crystal  symmetry  system  theory  result  measured
ZrTi₃N₄  P4/mmm, #123  -  PBEsol  atomic volume 10.0 A^3/atom  -
zinc-blende BeS  F-43m  +0.5% uniaxial strain along [110]  PBEsol  atomic volume 14.2 A^3/atom  -
CuSe2  Pa-3  -  PET-OMAD-S (machine-learned potential)  bulk modulus B0 77 GPa  -
PtTe  P6̄m2, #187  -  r2SCAN  density of states N(E) averaged over approximately EF ± 0.2 eV 0.567 states/eV per atom; avg. Fermi velocity vF 5.388 10⁵ m/s; directionally averaged bare plasma frequency 5.363 eV; ωp (basal plane) 4.120 eV; intraband plasma frequency ωp (E ∥ c) 7.234 eV; directionally averaged resistivity–mean free path product 11.57 10⁻¹⁶ Ω m²  -
HfSiC₂  P3m1, #156  -1.6% [11̄00] uniaxial strain  PBEsol  a-axis lattice constant 3.327 Å; c-axis lattice parameter 5.357 Å; volumetric mass density 7.387 g/cm^3; ⟨dNN⟩ 1.938 Å; shortest center-to-vertex distance in the Si coordination polyhedron 1.851 Å; longest center-to-vertex distance in the Si coordination polyhedron 2.004 Å  -
TaP  I4₁md, #109  at 4 GPa  PET-OMAD-S (machine-learned potential)  atomic volume 15.2 A^3/atom  -
2H-SiC  P6₃mc, #186  (101̄0)-plane biaxial strain: -0.75%  PBE+D3(BJ)  E_strain 2.111 meV atom⁻¹; average in-plane stress (σxx + σyy)/2 (tensile > 0) -4.286 GPa  -
LiMgPdSn  F4̄3m, #216  -  optB88-vdW  E_form -0.59 eV atom⁻¹  -
hawleyite (CdS)  -  (001)-plane biaxial strain: +4.5%  GW (G₀W₀@PBE)  computed Eg 1.67 eV  unstrained CdS (sphalerite, F-43m): band gap = 2.4 eV
Ti₃W₃Al₂  R32, #155  -  r2SCAN  bulk modulus B0 181 GPa  -
KNa₂CuO₂  I4mm, #107  at 4 GPa  HSE06  computed smallest direct gap 3.865 eV  -
zinc-blende InP  F-43m  -2.4% uniaxial strain along [110]  Vashishta (force field)  atomic volume 25.0 A^3/atom  unstrained InP (F-43m): volume = 25.41 Å³/atom (diffraction)